Simulation summary

diamond cubic elemental silicon
functional: AM05
computed minimum vertical band gap: 2.496 eV
measured: smallest direct gap = 3.4 eV (298 K, at Γ)

lead zirconate titanate 50/50 [Amm2, no. 38]
functional: PBE0
computed minimum vertical band gap: 4.040 eV

MgPb2SSe2 [P-3m1, no. 164]
functional: r2SCANh
computed minimum vertical band gap: 1.436 eV

CdCl2 [R-3m], +1% biaxial strain in the (0001) plane
functional: HSE06@PBE
computed minimum vertical band gap: 4.836 eV
measured: unstrained CdCl2 (R-3m): band gap = 6.4 eV (single crystal, near-normal-incidence reflectance)